{"compound": "ZrRuIn", "space_group": "Cmcm, no. 63", "method": "PBEsol", "bulk elastic modulus [GPa]": 124}
{"compound": "Sc3Fe8Ga", "space_group": "R3m, no. 160", "method": "PET-OMat-S (machine-learned potential)", "bulk elastic modulus [GPa]": 81}
{"compound": "RhPtNiAl3", "space_group": "P4mm, no. 99", "method": "PBEsol", "bulk elastic modulus [GPa]": 195}
{"compound": "VMo4Si10", "space_group": "I4/mmm, no. 139", "method": "SevenNet-0 (machine-learned potential)", "bulk elastic modulus [GPa]": 196}
{"compound": "MnGa12", "space_group": "Im-3", "method": "PBEsol", "bulk elastic modulus [GPa]": 76}
{"compound": "Ti3NbCo2", "space_group": "P4/mmm", "method": "r²SCAN", "bulk elastic modulus [GPa]": 171}
{"compound": "TiTa6Nb2", "space_group": "P-3m1", "method": "PBEsol", "bulk elastic modulus [GPa]": 192}
{"compound": "ordered Mg0.4Zn0.6O", "space_group": "C2, no. 5", "method": "r²SCAN", "bulk elastic modulus [GPa]": 139}
{"compound": "TiRhZn", "space_group": "Cmcm, no. 63", "method": "PET-OMat-S (machine-learned potential)", "bulk elastic modulus [GPa]": 151}
{"compound": "ZnGeP2", "space_group": "C2", "method": "MACE-MPA-0 (machine-learned potential)", "bulk elastic modulus [GPa]": 70, "measured": "ZnGeP2 (I-42d): bulk modulus = 79 GPa (energy-dispersive x-ray diffraction in a diamond anvil cell)"}
{"compound": "CuNiZn2Si", "space_group": "P2/m, no. 10", "method": "PBEsol", "bulk elastic modulus [GPa]": 137}
{"compound": "KZrO3", "space_group": "C2/m", "method": "MACE-MPA-0+D3(BJ) (machine-learned potential)", "bulk elastic modulus [GPa]": 98}
{"compound": "KNaSrCaBr6", "space_group": "R3", "method": "r²SCAN", "bulk elastic modulus [GPa]": 21}
{"compound": "Cd2Zn4S2TeSe3", "space_group": "C2", "method": "PET-OMat-S (machine-learned potential)", "bulk elastic modulus [GPa]": 58}
{"compound": "ordered Sn0.25Ge0.75Se2", "space_group": "C2, no. 5", "method": "MACE-MPA-0 (machine-learned potential)", "bulk elastic modulus [GPa]": 16}
{"compound": "ordered FeSi0.5Ge0.5", "space_group": "P4/mmm, no. 123", "method": "PBEsol", "bulk elastic modulus [GPa]": 231}